{"compound": "CsLi2Cl3 (cesium lithium chloride)", "space_group": "P-4m2, #115", "method": "SevenNet-0 (machine-learned potential)", "softest optical mode frequency at q = 0 (negative if unstable) [cm^-1]": 58.66}
{"compound": "Ta5Ru", "space_group": "Cmmm", "system": "+3% shear strain between [010] and [100]", "method": "HISS+SOC", "D(E) averaged from about 0.2 eV below to about 0.2 eV above EF [states/eV per atom]": 0.602, "energy relative to the unstrained structure [meV atom⁻¹]": 3.256, "shear stress σs [GPa]": 2.070}
{"compound": "Ta3PdAu2 intermetallic", "space_group": "P4/mmm, #123", "method": "DFT-PBEsol", "enthalpy of formation [eV/atom]": -0.2}
{"compound": "TlVF8", "space_group": "Amm2", "system": "-1% uniaxial strain along [001]", "method": "DFT-HSE06", "cell length a [Å]": 7.024, "length of lattice vector b [Å]": 6.309, "unit-cell edge length c [Å]": 6.150, "theoretical density [g/cm3]": 4.963, "mean distance to the closest neighbouring atom [Å]": 1.899, "shortest V–neighbor distance in the first coordination shell [Å]": 1.703}
{"compound": "Al2Ga2NP3", "space_group": "Cm, #8", "system": "under biaxial strain of -1% in the (100) plane", "method": "TASK", "average electron effective mass [m₀]": 0.32}
{"compound": "Ca2FO3Sc", "space_group": "P4/nmm, #129", "method": "DFT (LDA)", "calculated minimum direct band gap [eV]": 3.680}
{"compound": "BSe2Ta2", "space_group": "R-3m, #166", "method": "r2SCAN+D3(BJ)", "D(E) averaged from about 0.2 eV below to about 0.2 eV above EF [states/eV per atom]": 0.301}
{"compound": "tetrataenite (FeNi)", "method": "EAM (force field)", "average volume per atom [Å³/atom]": 10, "observed": "volume 11.49 Å³/atom (diffraction)"}